First-principles data

CuPt-ordered InGaSb₂, at 8 GPa by MACE-MPA-0 (machine-learned potential) (remark: without LO-TO splitting) => top optical phonon 230 cm⁻¹
HgTe in P3221, +2% biaxial strain in the (0001) plane by HSE06@PBE => calculated smallest direct gap 1.385 eV [observed: unstrained HgTe (F-43m): band gap 0 eV (a semimetal, at an unstated temperature)]
IrCu₇ in P4/mmm, no. 123, +1.5% uniaxial strain along [110] by DFT-PBEsol => calculated band gap 0.00 eV
PtCo₂Pd₅ in Pm, no. 6 by DFT-PBEsol => net moment 0.72 μB per atom
TlBiS2 in R-3m, +0.75% biaxial strain in the (0001) plane by PET-OMat-S (machine-learned potential) (remark: without LO-TO splitting) => top optical phonon 233 cm⁻¹
LuGaO3 in I4/mcm by MACE-MPA-0 (machine-learned potential) => volume 10.9 Å³ per atom
stannite Cu₂ZnGeTe₄, +3% uniaxial strain along [001] by DFT-r2SCAN => lowest optical phonon at the zone centre (negative if imaginary) 56.34 cm⁻¹
LaNi₅In in P6₃/mmc, no. 194 by DFT-PBE => volume 15.1 Å³ per atom
Ti4AlCN4 in R3m by PET-OMat-S (machine-learned potential) => elastic constant C44 132.5 GPa, Poisson's ratio (Hill average) 0.261, longitudinal speed of sound in a polycrystal 9.524 km/s, transverse speed of sound in a polycrystal 5.419 km/s, elastic Debye temperature 843.9 K
NZP-type CaTi₄P₆O₂₄, +2.25% uniaxial strain along [0001] by PW91 => calculated band gap 2.91 eV
ilmenite-type ZnGeO3 in R-3 by DFT-PBEsol => bulk modulus 185 GPa
CsFeMo₂O₈ in P3̄m1, no. 164 by DFT-r2SCAN => largest spin moment on one atom 4.180 μB
NaN₃ (sodium azide) in C2/m, no. 12, at 6 GPa by DFT-PBEsol (remark: doubtful) => mean electron mass 2.10 electron masses
HgMgSe₂ in P3m1, no. 156 by DFT-PBEsol => volume 27.6 Å³ per atom
Ba₄CaZr₅O₁₅ in Cmmm, no. 65 by DFT-PBE => lattice constant a 5.959 Å, lattice constant b 29.72 Å, lattice constant c 4.210 Å, density 5.726 g/cm³, mean distance to the nearest neighbour 2.267 Å
In2NAs in P3m1 by DFT-r2SCAN => density of states within about 0.2 eV of the Fermi level 0.171 states/eV per atom, mean Fermi velocity 3.911 10⁵ m/s